Simulation summary

[r2SCAN meta-GGA] GaAlN2 (P3m1), -0.8% biaxial strain in the (0001) plane: average volume per atom = 10.8 Å³/atom
[DFT (PBE)] CoPd (R-3m), -0.75% biaxial strain in the (10-10) plane: average volume per atom = 13.3 Å³/atom
[DFT-LDA] Ca3Cu2O4Cl2 (I4/mmm): average volume per atom = 13.5 Å³/atom
[DFT (PBE)] olivine-type Mg2SnS4, +2.4% uniaxial strain along [010]: average volume per atom = 22.5 Å³/atom
[rVV10] TlGaSSe (P-6m2), +2% uniaxial strain along [11-20]: average volume per atom = 27.4 Å³/atom
[optB88-vdW] SnSeTe (P3m1): average volume per atom = 29.3 Å³/atom
[PBE+D3(BJ)] Ga2Al2P3As (Pm), +3.6% biaxial strain in the (100) plane: average volume per atom = 22.2 Å³/atom
[SevenNet-0 (machine-learned potential)] CaO3 (Pmm2) (remark: doubtful: it relaxed to a cell whose proportions differ from the given one's by over 8%): average volume per atom = 10.9 Å³/atom
[DFT (PBEsol)] Sr2Cu3InO7 (Pmmm), at 4 GPa: average volume per atom = 11.9 Å³/atom
[PET-OMat-S (machine-learned potential)] CoAg (P4/mmm): average volume per atom = 14.5 Å³/atom
[RPBE] fluorite CdF2 (Fm-3m): average volume per atom = 14.5 Å³/atom; vs experimental value: volume 13.03 Å³/atom (diffraction)
[PBE+U] CdNiO2 (R-3m), +2.4% biaxial strain in the (0001) plane: average volume per atom = 11.8 Å³/atom
[DFT (PBEsol)] ordered Ga0.75Al0.25N (Pm), at 15 GPa: average volume per atom = 10.4 Å³/atom
[PBE+D3(BJ)] NbWMo2S8 (P-6m2), at 1.5 GPa: average volume per atom = 17.1 Å³/atom
[GFN1-xTB (tight binding)] Ga4AlP2As3 (R3m): average volume per atom = 22.9 Å³/atom
[MACE-MPA-0 (machine-learned potential)] MgTi4O8 (R-3m): average volume per atom = 11.6 Å³/atom
[rev-vdW-DF2] MnNbS4 (Amm2), +0.8% biaxial strain in the (100) plane: average volume per atom = 18.2 Å³/atom
[DFT (PBEsol)] BaSrNiBiO6 (F-43m): average volume per atom = 13.2 Å³/atom
[optB88-vdW] TiGeO4 (Cmmm), +0.8% biaxial strain in the (001) plane: average volume per atom = 10.4 Å³/atom
[DFT (PBE)] ordered Al0.75Ga0.25P (P-43m), -0.8% biaxial strain in the (111) plane: average volume per atom = 20.6 Å³/atom
[DFT (PBEsol)] bcc Ir: average volume per atom = 14.6 Å³/atom; vs experimental value: Ir (Fm-3m): volume 14.15 Å³/atom (diffraction)
[vdW-DF-C09] ordered GeS0.5Se0.5 (Pmm2): average volume per atom = 21.7 Å³/atom
[MACE-MPA-0 (machine-learned potential)] ZrGe2WO8 (Cmm2): average volume per atom = 11.2 Å³/atom
[PET-OMat-S (machine-learned potential)] NaLaW2O8 (I-4): average volume per atom = 14.4 Å³/atom
[PW91] ordered Cd0.5Hg0.5Te (P-4m2), +2% uniaxial strain along [100]: average volume per atom = 36.4 Å³/atom
[DFT (PBEsol)] ordered In0.5Al0.5N (P3m1): average volume per atom = 12.9 Å³/atom
[DFT (PBEsol)] cubic perovskite PbTiO3, started as Pm-3m: average volume per atom = 12.0 Å³/atom; vs experimental value: PbTiO3 (P4mm): volume 12.63 Å³/atom (diffraction)
[r2SCAN meta-GGA] Si4CSn3 (Pm), +2.4% uniaxial strain along [100]: average volume per atom = 22.2 Å³/atom
[TPSS] rock-salt ZrN (Fm-3m): average volume per atom = 12.1 Å³/atom; vs experimental value: volume 11.99 Å³/atom (diffraction)
[PBE+D3(BJ)] Cd2AsCl (R3m): average volume per atom = 29.2 Å³/atom
[DFT (PBEsol)] RuNi (R-3m): average volume per atom = 12.0 Å³/atom
[DFT (PBEsol)] ordered In0.5Al0.5P (P-4m2), +0.8% uniaxial strain along [001]: average volume per atom = 22.8 Å³/atom